Simulation summary

[PBEsol] TaFr2Cl6 (Fm-3m): ΔH_f = -1.70 eV atom⁻¹
[PBEsol] SnGe4SiN8 (F-43m), neutral N-site vacancy (VN) (next to 3 Ge and 1 Sn), simulation box of 28 atoms: calculated maximum gap around the Fermi energy = 1.271 eV, calculated energy separation between the highest filled and lowest empty states = 0.000 eV
[r2SCAN] Nb4Mn5Al (P4/mmm), neutral Nb vacancy (14-fold site), 40-atom cell, from the pure elements (remark: doubtful): formation enthalpy = 2.70 eV
[MS1] (100)-oriented MoAs2 surface (Cmc21), 9.7-Å-thick slab: density of states within about 0.2 eV of the Fermi energy = 0.670 states/eV per atom
[TM] AlCr2C MAX phase (P63/mmc), Si at the Cr position (SiCr), 1 in every 16 substituted (remark: doubtful: it includes the strain energy of another functional's geometry): substitutional energy = 1.57 eV
[BEEF-vdW] Ru2YbSi2 (I4/mmm) (remark: doubtful: it includes the strain energy of another functional's geometry): ΔH_f = -0.78 eV atom⁻¹
[HSE06] Zr5Fe4Co (P4/mmm), (110) surface, 6.6 Å film: total magnetic moment per atom = 0.71 μB/atom
[HSE06] MoO3-II (P21/m), Zn substituting for Mo, 25% Zn: calculated energy separation between the highest filled and lowest empty states = 1.460 eV, net magnetic moment of the simulation cell (spin only) = 4 μ_B, largest local magnetic moment (spin contribution) = 1.619 μ_B
[r2SCAN] (110)-oriented Heusler GaMnCo2 surface, 4.0-Å-thick slab: total magnetic moment per atom = 1.68 μB/atom
[r2SCAN] (11-20)-oriented Al4RhYGe2 surface (R-3m), 6.1-Å-thick slab: electron work function = 4.36 eV
[PBEsol] (100)-oriented InAgAu2 surface (I-4m2), 10.2-Å-thick slab: electron work function = 4.55 eV
[r2SCAN] (11-20)-oriented GaCr2C surface (R-3m), 8.5-Å-thick slab (remark: doubtful): electron work function = 4.19 eV
[PBEsol] AuAgBa2As2 (P-6m2), neutral Ba-site vacancy (VBa), 24-atom simulation cell, with respect to the elemental phases (remark: doubtful): formation enthalpy = 4.04 eV
[r2SCAN] CrMo2C2 (C2/m): unit cell dimension a = 5.267 Å, lattice constant b = 3.040 Å, cell length c = 7.148 Å, density ρ = 8.019 g/cm³, avg. NN distance r_NN = 2.092 Å, average distance between Cr and its 6 nearest neighbours = 2.118 Å
[r2SCAN] Ga5InAsSb5 (P3m1), P at the Sb position (PSb) (site 1 of 5), 1 in every 20 substituted: unit cell dimension a = 4.316 Å, cell length c = 21.17 Å, mean distance between the dopant and its 4 nearest neighbours = 2.460 Å, relative variation of the volume per atom = -1.408 %
[r²SCAN+rVV10] (101)-oriented CuFe2Zr3 surface (P4/mmm), 8.9-Å-thick slab: density of states within about 0.2 eV of the Fermi energy = 0.733 states/eV per atom
[PET-MAD-S 1.6 (machine-learned potential)] PtMg2Sr (R3m): ΔH_f = -0.56 eV atom⁻¹
[r2SCAN] La2Ni2Ga (Cmmm), (100) surface, 3.9 Å film: calculated band gap E_g = 0.00 eV
[r²SCAN+rVV10] NiFrBr3 (P63/mmc), neutral Ni-on-Br antisite defect (NiBr), simulation box of 30 atoms: net magnetic moment of the simulation cell (spin only) = 11 μ_B, largest local magnetic moment (spin contribution) = 1.544 μ_B
[PBEsol+SOC] TiSn2O4 (P42/mbc): calculated maximum gap around the Fermi energy = 0.989 eV, calculated energy separation between the highest filled and lowest empty states = 0.989 eV; vs lab value: optical gap 1.5 eV (roughly, the onset of the photovoltage, at an unstated temperature, by surface photovoltage spectroscopy, on a powder)
[r2SCAN] ZnPd6Mo (P4/mmm), neutral Mo-on-Zn antisite defect (MoZn), simulation box of 32 atoms: density of states within about 0.4 eV of the Fermi energy = 0.765 states/eV per atom
[r2SCAN] Al2GaP2As (Cm), neutral Cu in an interstitial position (Cu_i), simulation box of 36 atoms: maximum host-atom displacement Δr_max = 0.079 Å
[LDA] Ga2SeS (P2/m): atomic volume = 22.3 Å3/atom
[LDA] Sr2MgPoO6 (C2/m), Bi substituting for Po, 1 in 4 (remark: doubtful: it includes the strain energy of another functional's geometry): substitutional energy = 0.60 eV